DFT results

With DFT (PBE), we obtain for hexagonal magnesium cadmium selenide MgCdSe2 in #186 a calculated band gap of 1.26 eV. Calculations on a two-dimensional structure of epsilon-indium(II) selenide in #187 (number of layers: 2) with optB88-vdW yield a mean electron mass of 0.15 electron masses. With WC, we obtain for α-strontium disilicide(001) (9.7-Å-thick slab) a work function of 3.36 eV. With DFT (PBE), we obtain for the (100) surface of Mn2FeSn in Ama2 (8.6 Å film) a mean distance to the nearest neighbour of 2.582 Å, a distance between the film's outermost nuclei of 7.269 Å and a shortest distance between two atoms of 2.455 Å. Calculations on monoclinic gallium monotelluride in #12 with PBE0@PBE yield a calculated band gap of 1.88 eV. Measurements on it find a band gap of 1.66 eV (298 K). Calculations on tetragonal In2SbAs in #115 with PBE+D3(BJ) yield a highest zone-centre vibration of the computed cell of 198.4 cm⁻¹ and an energy of mixing from InSb and InAs in the F-43m structure of 21.32 meV/atom. Calculations on monoclinic indium scandium oxide InScO3(001) in #12 (13.3-Å-thick slab) with DFT (PBE) yield a mean distance to the nearest neighbour of 2.100 Å, a distance between the film's outermost nuclei of 11.09 Å and a shortest distance between two atoms of 2.000 Å. Calculations on the (110) surface of PdFe3 in Fm-3m (4.1 Å film) with DFT (PBE) yield a work function of 4.41 eV. Calculations on a two-dimensional structure of trigonal Sn2SeS3 in #164 (1-layer slab) with DFT-LDA yield a mean electron mass of 0.33 electron masses. Calculations on monoclinic HfNiGeSi(010) in #11 (5.5-Å-thick slab) with r2SCAN meta-GGA (remark: doubtful: it includes the strain energy of another functional's geometry) yield a surface energy of 1.80 J/m². With vdW-DF-C09, we obtain for orthorhombic tantalum tungsten silicide TaWSi4 in #65 a density of states within about 0.2 eV of the Fermi level of 0.231 states/eV per atom. With DFT-LDA, we obtain for hexagonal Li-Ba-Bi compound LiBaBi(10-10) in #189 (7.3-Å-thick slab) (remark: doubtful: it includes the strain energy of another functional's geometry) a surface energy of 0.66 J/m². Calculations on B33 ZrNi(001) in #63 (10.1-Å-thick slab) with EAM (force field) yield a surface energy of 2.03 J/m². Calculations on Nb_{W} in a sheet of tungsten(IV) selenide (dopant: Nb, 6.25%) with DFT-LDA yield a height between the outermost atoms of 3.354 Å, a mean distance from the doped site to its 6 nearest neighbours of 2.547 Å and a change in area per atom of 0.406 %. Calculations on the (111) surface of L12 Fe3Pt in Pm-3m (6.5 Å film) with r2SCAN meta-GGA yield a work function of 4.88 eV. With DFT (PBEsol), we obtain for C_{i}^0 in orthorhombic cobalt ditelluride in #58 (24-atom simulation cell, Te-rich chemical potentials) a defect formation energy of 4.06 eV. With DFT (PBE), we obtain for tetragonal K2WBr5Cl in #107 (remark: doubtful) a density of states within about 0.4 eV of the Fermi level of 0.764 states/eV per atom. Calculations on rhombohedral Al2NP in #166 with SevenNet-0 (machine-learned potential) yield an elastic constant C11 of 89.16 GPa, an elastic constant C12 of 225.2 GPa, an elastic constant C13 of 102.7 GPa, an elastic constant C33 of 339.4 GPa and an elastic constant C44 of 48.31 GPa. With DFT (PBE), we obtain for rhombohedral Li-Ga compound Li3Ga2(0001) in #166 (18.4-Å-thick slab) (remark: doubtful: it includes the strain energy of another functional's geometry) a surface energy of 1.71 J/m². With DFT (PBEsol), we obtain for tetragonal lead tin selenide Pb4SnSe5 in #139 (remark: without LO-TO splitting) a top optical phonon of 144 cm⁻¹. Measurements on Pb0.8Sn0.2Se (alloy, Fm-3m) find a highest zone-centre phonon of 49 cm⁻¹ (film, 300 K, infrared reflectance). Calculations on Si_{Sb} (next to 3 Ge and 1 Hg) in rhombohedral HgGeSb2 in #160 (dopant: Si, 12.5%) with DFT (PBEsol) (remark: doubtful: the k-mesh, or the interpolation on it, may be too coarse) yield a density of states within about 0.4 eV of the Fermi level of 0.317 states/eV per atom. Calculations on a neutral V vacancy in V in Im-3m (32-atom cell) with DFT (PBEsol) yield a density of states within about 0.4 eV of the Fermi level of 1.488 states/eV per atom. Calculations on orthorhombic lithium silver palladium hydride LiAg3Pd2H4 in #38 with PET-MAD-S 1.6 (machine-learned potential) (remark: doubtful: the cell and its end members may not have kept one structure) yield an energy of mixing from Li2PdH2 and Ag2PdH2 in the I4/mmm structure of -0.694 meV/atom. Calculations on cubic silver cadmium antimonide AgCdSb(110) in #216 (11.6-Å-thick slab) with MACE-MPA-0 (machine-learned potential) yield a surface energy of 0.46 J/m².